tetragonal AgInS2 by mTASK => computed minimum direct band gap 1.770 eV [observed: band gap 1.87 eV (300 K)]
Ag2ZnGeTe4 (I-42m) by optPBE-vdW => average DOS within approximately ±0.2 eV of the Fermi level 0.172 states/eV per atom
LaScPt2Zn (I-4m2) by PBEsol => elastic stiffness constant C33 178.1 GPa, elastic stiffness constant C44 11.76 GPa, unscreened plasma energy averaged over polarisation directions 3.673 eV, in-plane Drude plasma frequency 3.835 eV, c-axis Drude plasma frequency 3.326 eV, direction-averaged ρλ 14.29 10⁻¹⁶ Ω m²
InHgBi2Sb2 (Pm) by HSE12 => cell volume per atom 30.6 Å^3/atom